First-principles data

- alpha-MoSi2 (I4/mmm): PBE volume 14 Å³ per atom [measured: volume 13.42 Å³/atom (diffraction)]
- tetragonal Pt2NCl (P-4m2), +0.8% biaxial strain in the (001) plane: PET-OMat-S (machine-learned potential) volume 16 Å³ per atom
- hexagonal CdSe (P63mc): PET-MAD-S 1.6 (machine-learned potential) volume 29 Å³ per atom
- hexagonal ReSSe (P63mc), at 2 GPa: rev-vdW-DF2 volume 18 Å³ per atom
- rhombohedral GeBi2Te4 (R-3m), -2% biaxial strain in the (0001) plane: LDA volume 30 Å³ per atom [measured: unstrained GeBi2Te4 (R-3m): volume 29.61 Å³/atom (diffraction)]
- fluorite-type PtAl2 (Fm-3m): PBEsol volume 17 Å³ per atom [measured: volume 17.20 Å³/atom (diffraction)]
- GaAlSb2 (Cm): vdW-DF-cx volume 30 Å³ per atom
- B20 NiSi (P213), +1.6% biaxial strain in the (001) plane: PET-MAD-S 1.6 (machine-learned potential) volume 11 Å³ per atom [measured: unstrained NiSi (Pnma): volume 12.15 Å³/atom (diffraction)]
- rhombohedral Sc4Te3 (R-3m): PBEsol volume 25 Å³ per atom
- perovskite KTaO3, +1.6% biaxial strain in the (111) plane: PBE volume 13 Å³ per atom [measured: unstrained KTaO3 (Pm-3m): volume 12.69 Å³/atom (298 K, diffraction)]
- LaCoO3 (Imma), -4.5% biaxial strain in the (010) plane: CHGNet 0.3.0 (machine-learned potential) volume 12 Å³ per atom [measured: unstrained LaCoO3 (Pm-3m): volume 11.15 Å³/atom (diffraction)]
- hexagonal TaNbN2 (P-6m2), -3.6% biaxial strain in the (0001) plane: MACE-MPA-0 (machine-learned potential) volume 10 Å³ per atom
- cubic Ni2ZnTi (Fm-3m): r²SCAN volume 12 Å³ per atom
- ilmenite-type ZnSiO3 (R-3), -1.5% uniaxial strain along [1-100]: MACE-MPA-0 (machine-learned potential) volume 9 Å³ per atom [measured: unstrained ZnSiO3 (C2/c): volume 11.05 Å³/atom (diffraction)]
- trigonal CdZnO2 (P3m1), -1.5% biaxial strain in the (0001) plane: PBEsol volume 14 Å³ per atom
- kesterite Cu2ZnSnSe4 (I-4), -0.75% biaxial strain in the (001) plane: PBEsol volume 23 Å³ per atom [measured: unstrained Cu2ZnSnSe4 (I-42m): volume 22.93 Å³/atom (diffraction)]